Simulation summary

tetragonal AlCu4Li2Si in P4/mmm | r²SCAN | density ρ 5.60 g/cm³ | signed distance to the hull of all other phases (positive above) 27 meV/atom | cohesive energy of the solid 3.59 eV atom⁻¹ | total density of states (TDOS) at EF 0.24 per eV per atom
rhombohedral GaKRb2F6 in R3 | HSE06 | calculated direct gap Eg^dir 8.31 eV
tetragonal Ni2GdAs2 in I4/mmm | r²SCAN | average volume per atom 16.1 Å³/atom
thortveitite-type Sc2Ge2O7 | r²SCAN | average volume per atom 12.5 Å³/atom
orthorhombic NiBaC2 in Cmcm | r2SCAN+rVV10 | average volume per atom 15.5 Å³/atom
orthorhombic MnMg2O4 in Cmmm | r2SCAN+U | shear elastic modulus 95 GPa | Young's modulus 231 GPa
KAl(CO3)(OH)2 in Cmcm | HSE06 | calculated band gap Eg 7.40 eV
orthorhombic CrNiCsF6 in Imma | r2SCAN+U | average volume per atom 15.2 Å³/atom
TiMnGe in P-62m | r²SCAN | magnetization M 0.86 μ_B/atom
rhombohedral Al3CoZr2 in R-3m | r²SCAN | average volume per atom 16.7 Å³/atom
orthorhombic ScRbCl3 in Imma | a test of r2SCAN+rVV10's magnetic order (no splitting calculated) | mean altermagnetic spin-splitting energy calculated with the HSE06 hybrid functional 0.000 eV
orthorhombic SnIBr in Pnma | HSE06 | calculated band gap Eg 3.05 eV
KLiS2O7 in C2 | HSE06 | calculated direct gap Eg^dir 7.66 eV
tetragonal Co2LaAs2 in I4/mmm | r²SCAN | average volume per atom 17.3 Å³/atom [expt.: volume = 17.21 Å³/atom (298 K, diffraction)]
Li2ReIrB2 in Fdd2 | r²SCAN | E_f -0.26 eV atom⁻¹
LiSrF3 in Pm-3m | r2SCAN0 | magnetization M 0.00 μ_B/atom